| Formula | Symmetry | System | Functional | Remark | Result | experiment |
|---|---|---|---|---|---|---|
| GeCu2O4 | C2/c, no. 15 | point defect Cr_Ge, 1 out of 4 | LDA | doubtful: it includes the strain energy of another functional's geometry | ΔE_sub -1.98 eV | - |
| YRu2Zn2C | P4/mmm, no. 123 | - | PBEsol+DMFT | - | largest paramagnetic-state d-shell local moment at long times 0.057 Bohr magnetons; largest instantaneous d-electron local moment 1.463 Bohr magnetons | - |
| TiMo6 | Fmmm, no. 69 | (010) slab, film 11.1 angstroms in thickness | PBEsol | - | specific surface energy 2.98 J/m^2 | - |
| CoPd | P-6m2 | - | LDA (VWN) | - | near-Fermi-level density of states (DOS, window half-width ≈ 0.4 eV) 1.142 states/eV per atom; spin polarization P close to the Fermi level -56.05 %; highest spin moment of any atom 1.978 Bohr magnetons | CoPd (alloy, Fm-3m): ordered moment = 2 μB (for Co, neutron diffuse scattering) |
| Ba2Pt2Au2BiAsSb2 | Pm, no. 6 | - | PET-OMat-S (machine-learned potential) | - | atomic volume 25.7 A^3/atom | - |
| Y2PTe | R-3m, no. 166 | - | PBEsol | - | near-Fermi-level density of states (DOS, window half-width ≈ 0.4 eV) 0.345 states/eV per atom; G_VRH 49.25 GPa; Young's modulus (Voigt–Reuss–Hill average) 122.2 GPa; single-crystal elastic constant C11 141.5 GPa; single-crystal elastic constant C12 38.45 GPa; single-crystal elastic constant C13 55.46 GPa | - |
| HfTiCoIn | P4mm, no. 99 | - | PET-OMat-S (machine-learned potential) | - | bulk modulus K 114 GPa | - |
| RuCo2Ni | P3m1, no. 156 | point defect Ru_Co^0 (next to 9 Co and 3 Ni), pure-element reservoirs, 36-atom supercell | PET-OMat-S (machine-learned potential) | - | defect formation enthalpy ΔH_f 0.38 eV | - |
| CaMgAu2 | P4/mmm, no. 123 | (110) slab, film 7.2 angstroms in thickness | r2SCAN+SOC | - | WF 3.25 eV | - |
| Ge3Sn2C3 | Fmm2 | - | HSE06 | - | calculated E_gap 0.48 eV | - |
| NbWSi2C4 | P3m1, no. 156 | (11-20) slab, film 7.8 angstroms in thickness | r2SCAN | - | mean nearest-neighbor separation 1.902 Å; slab thickness d between the centres of the outermost atoms 6.737 Å; shortest interatomic distance d_min 1.761 Å | - |
| CoPd2 | Immm | - | SevenNet-0 (machine-learned potential) | - | atomic volume 14.2 A^3/atom | - |
| CaNi2In2 | P-1, no. 2 | - | PBEsol | - | calculated E_gap 0.00 eV | - |
| HfW3N2 | P4mm, no. 99 | point defect v_N^0 (next to 4 Hf and 2 W), pure-element reservoirs, 24-atom supercell | r2SCAN | doubtful | defect formation enthalpy ΔH_f 3.47 eV | - |
| Au5Ag5Sn2 | C2/m | Cd substituting for Au (next to 7 Ag, 3 Au and 2 Sn), 1 in 15 | PBEsol | - | near-Fermi-level density of states (DOS, window half-width ≈ 0.4 eV) 0.279 states/eV per atom | - |
| ordered Sn0.25Ge0.375Si0.375 | Amm2, no. 38 | point defect Al_Sn, 1 out of 8 | PBEsol | - | ΔE_sub 0.20 eV | - |
| Ir2B3 | P63/mmc, no. 194 | (10-10) slab, film 8.0 angstroms in thickness | r2SCAN | - | calculated E_gap 0.00 eV | - |
| ordered Ga0.875Al0.125P | Pm, no. 6 | point defect v_Ga^0 (site 3 of 5), 32 atoms per supercell | PBEsol+D3(BJ) | doubtful: the moment doesn't fit the electron count, so bands are partly filled on this k-mesh | net spin magnetisation per cell 1.581 Bohr magnetons; highest spin moment of any atom 0.178 Bohr magnetons | - |
| Ba2Ag2S2Se | C2/m | - | rMS-RPBEl | - | electron effective mass 0.29 m₀ | - |
| delafossite YCuO2 | R-3m, no. 166 | point defect Mn_Cu, 1 out of 7 | LDA | - | net spin magnetisation per cell 4.002 Bohr magnetons; highest spin moment of any atom 3.741 Bohr magnetons | - |
| Hf5Mn4Ga | P4/mmm, no. 123 | (110) slab, film 8.9 angstroms in thickness | BLYP | doubtful: the cells may differ in a second way, such as a distortion that only some of them made, so their differences needn't come from the stated change | WF 3.32 eV | - |
| Ca3N2 | R-3c, no. 167 | (10-10) slab, film 5.3 angstroms in thickness | LDA | doubtful: it includes the strain energy of another functional's geometry | specific surface energy 1.48 J/m^2 | - |
| ordered Cd0.5Hg0.5S | Pmc21, no. 26 | (010) slab, film 14.3 angstroms in thickness | PBEsol+D3(BJ) | - | EA 5.12 eV | - |
| Mg2Mo3O8 | P63mc, no. 186 | point defect Sc_Mo, 1 out of 6 | r2SCAN | doubtful: a label or description may not fit the structure that was computed | near-Fermi-level density of states (DOS, window half-width ≈ 0.4 eV) 0.157 states/eV per atom | - |
| Ta2Nb5 | R-3m, no. 166 | - | HSE06 | - | near-Fermi-level density of states (DOS, window half-width ≈ 0.2 eV) 1.141 states/eV per atom | - |
| Mg4Sc3Ag | P4/mmm, no. 123 | (110) slab, film 12.3 angstroms in thickness | HSE06 | doubtful: it includes the strain energy of another functional's geometry | specific surface energy 1.07 J/m^2 | - |
| MnCo2Ga4 | P4/mmm | neutral Mn vacancy, 28-atom cell | PBEsol | doubtful: it relaxed to a cell whose proportions differ from the given one's by over 8% | near-Fermi-level density of states (DOS, window half-width ≈ 0.4 eV) 0.590 states/eV per atom; spin polarization P close to the Fermi level -3.34 %; net spin magnetisation per cell 2.841 Bohr magnetons; highest spin moment of any atom 2.251 Bohr magnetons | - |
| ordered Cd2Zr0.5Ti0.5O4 | P2221, no. 17 | - | PBEsol | - | electron effective mass 0.36 m₀ | - |
| CoO8Cl2 | R-3, no. 148 | ultrathin sheet, layer number N = 1 | LDA | - | VBM depth below vacuum 7.20 eV | - |
| Ag7In6 | R-3m, no. 166 | (10-11) slab, film 9.6 angstroms in thickness | r2SCAN+D4 | - | near-Fermi-level density of states (DOS, window half-width ≈ 0.2 eV) 0.312 states/eV per atom | - |
| WP2 | C2/m, no. 12 | point defect Si_P (8-fold site), 1 out of 24 | PET-MAD-S 1.6 (machine-learned potential) | - | ΔE_sub -0.05 eV | - |
| Pd3B | Pnma, no. 62 | point defect Ag_Pd (13-fold site), 1 out of 24 | r2SCAN+SOC | - | near-Fermi-level density of states (DOS, window half-width ≈ 0.4 eV) 0.355 states/eV per atom | - |